* (110) ZnSnBi2 surface (I-42d, no. 122), 4.6 Å thick film: DFT (PBEsol) theoretical band gap 0.34 eV
* D023 ZrAl3 (I4/mmm), (100) surface, 6.0 Å film: DFT-LDA theoretical band gap 0.00 eV; vs expt.: bulk ZrAl3 (tetragonal, I4/mmm): band gap = 0 eV (a metal, no gap)
* CsBi2F7 (Cmmm, no. 65): r2SCAN+SOC theoretical band gap 3.14 eV
* Ru2Co3Ni (P3m1): HSE06 hybrid DFT theoretical band gap 0.00 eV
* (101) CaRhAsF surface (P4/nmm, no. 129), 10.8 Å thick film: PBEsol+DMFT theoretical band gap 0.00 eV
* (111) Ca6Mg2O surface (Fm-3m, no. 225), 11.7 Å thick film: HSE06 hybrid DFT theoretical band gap 0.00 eV
* (11-20) KZnP surface (P63/mmc, no. 194), 4.0 Å thick film: HSE06 hybrid DFT theoretical band gap 1.91 eV
* (001) NiPt surface (I41/amd, no. 141), 9.5 Å thick film: HSE06 hybrid DFT theoretical band gap 0.00 eV; vs expt.: bulk Pt0.5Ni0.5 (alloy, disordered fcc, Fm-3m): band gap = 0 eV (a metal, no gap)
* (100) LaInOSe2 surface (P4/nmm, no. 129), 6.1 Å thick film: r2SCAN meta-GGA theoretical band gap 1.10 eV
* ScSbSeTe2 (C2/m, no. 12), two-dimensional (2D) nanosheet, 2-layer: HSE06+D3 theoretical band gap 1.49 eV
* CaAlSi (I41md): HSE06 hybrid DFT theoretical band gap 0.00 eV; vs expt.: CaAlSi (P-6m2): band gap = 0 eV (a metal, no gap)
* (110) Mg4ZnGa surface (P4/mmm, no. 123), 4.6 Å thick film: vdW-DF-C09 theoretical band gap 0.00 eV
* MgAg2Cu, (100) film, about 10 Å thick ({110} on the underlying tetragonal axes), with Au for the outermost Ag: mBEEF theoretical band gap 0.00 eV
* iridium(IV) sulfide (Pa-3, no. 205): HSE06 hybrid DFT theoretical band gap 0.00 eV; vs expt.: IrS2 (orthorhombic, Pnma): optical gap = 0.9 eV (polycrystal, p-type)
* Sc3Rh (Pnma): HSE06 hybrid DFT theoretical band gap 0.00 eV; vs expt.: Sc3Rh (phase not stated): band gap = 0 eV (a metal, no gap)
* (001) FePd3Cu surface (Cmcm, no. 63), 5.8 Å thick film: DFT-LDA theoretical band gap 0.00 eV
* (110) ordered MgSe0.5Te0.5 surface (P4/mmm, no. 123), 11.4 Å thick film: HSEsol theoretical band gap 1.84 eV
* (110) Pd5Sn surface (Cmme, no. 67), 4.5 Å thick film: BEEF-vdW theoretical band gap 0.00 eV
* (10-10) Sr3RhIn3Sn2 surface (P-62m, no. 189), 20.0 Å thick film: r2SCAN meta-GGA theoretical band gap 0.00 eV
* (101) Ni2AuSn surface (I4/mmm, no. 139), 13.2 Å thick film: DFT (PBEsol) theoretical band gap 0.00 eV
* (11-20) CdGaSbSe surface (R3m, no. 160), 10.8 Å thick film: r2SCAN meta-GGA theoretical band gap 1.41 eV
* Rb4BeP2 (R-3m), (11-20) surface, 8.6 Å film: HSE06 hybrid DFT theoretical band gap 0.73 eV
* (010) BaMg5Pt2 surface (Immm, no. 71), 12.2 Å thick film: HSE12s theoretical band gap 0.00 eV
* CdZn4SeTe4 (R3m), (11-20) surface, 8.6 Å film: PBEsol+D3(BJ) theoretical band gap 1.57 eV